DFT results

- Cs6Hg3F2 (P4/mbm): r²SCAN+rVV10 volume per atom 40 Å³ per atom
- Ti$_2$Fe$_3$Zn (P$\bar{3}$m1): r2SCAN volume per atom 13 Å³ per atom
- Nb$_3$Te$_4$ (P6$_3$/m): r2SCAN volume per atom 26 Å³ per atom [measured: volume 25.69 Å³/atom (diffraction)]
- FeAl$_2$Te (P4/nmm): r2SCAN volume per atom 20 Å³ per atom
- MgPt (P4/mmm): r2SCAN volume per atom 15 Å³ per atom
- TaReO$_6$ (Cmme): r2SCAN volume per atom 21 Å³ per atom
- Si$_2$P$_2$H$_7$ (P$\bar{1}$): r2SCAN volume per atom 16 Å³ per atom
- Cs$_2$Rb (P4$_2$/mnm): r2SCAN volume per atom 114 Å³ per atom
- La$_2$GaN$_3$ (C2/c): r2SCAN volume per atom 16 Å³ per atom
- Ti$_2$GeO$_6$ (P4$_2$/mnm): r2SCAN volume per atom 10 Å³ per atom
- CsKSi$_2$ (P23): r2SCAN volume per atom 36 Å³ per atom
- Mg23SnW7MoO48 (P1): r²SCANh volume per atom 10 Å³ per atom
- BaClF (Pnma): r2SCAN volume per atom 23 Å³ per atom [measured: BaClF (P4/nmm): volume 23.56 Å³/atom (diffraction)]
- Sn$_2$TeI$_2$ (R$\bar{3}$m): r²SCAN+rVV10 volume per atom 37 Å³ per atom
- BaRu$_2$Ge$_2$ (I4/mmm): r²SCANh volume per atom 21 Å³ per atom
- NaCo2PtGeO8 (C2/m): r2SCAN volume per atom 12 Å³ per atom
- Nd2Ti2O7 (Fd-3m): r²SCAN+U volume per atom 13 Å³ per atom [measured: Nd2Ti2O7 (P21): volume 12.25 Å³/atom (diffraction)]
- Cu$_2$Si$_5$O$_{11}$ (P222$_1$): r²SCAN+U+rVV10 volume per atom 15 Å³ per atom
- In4(P2O7)3 (C2): r2SCAN volume per atom 14 Å³ per atom
- CaSc$_7$In$_8$Te$_{16}$ (P$\bar{1}$): r²SCAN+rVV10 volume per atom 30 Å³ per atom
- Ti$_4$Fe$_3$Hg$_3$ (P4/mmm): r2SCAN volume per atom 16 Å³ per atom
- Y$_2$Te$_2$Se (R$\bar{3}$m): HSE06+D3 volume per atom 30 Å³ per atom
- MgAl$_6$GeP$_8$ (Pmn2$_1$): r2SCAN volume per atom 21 Å³ per atom
- AlCrF$_6$ (R$\bar{3}$): r2SCAN volume per atom 11 Å³ per atom
- ScTiC (R$\bar{3}$m): r2SCAN volume per atom 15 Å³ per atom
- Na2Si(PO4)2 (P-3): r2SCAN volume per atom 12 Å³ per atom
- Ti$_4$Co$_7$Si$_4$ (R3m): r2SCAN volume per atom 12 Å³ per atom
- LiAuO2 (C2/m): r2SCAN volume per atom 11 Å³ per atom
- CaMgSi (P4/nmm): vdW-DF-cx volume per atom 23 Å³ per atom [measured: CaMgSi (Pnma): volume 22.68 Å³/atom (100 K, diffraction)]
- YAlAs$_2$ (P3m1): r2SCAN volume per atom 25 Å³ per atom
- Ni$_2$GeSi$_3$ (R$\bar{3}$m): r2SCAN volume per atom 14 Å³ per atom
- Ni4VW3O16 (P2): r2SCAN volume per atom 10 Å³ per atom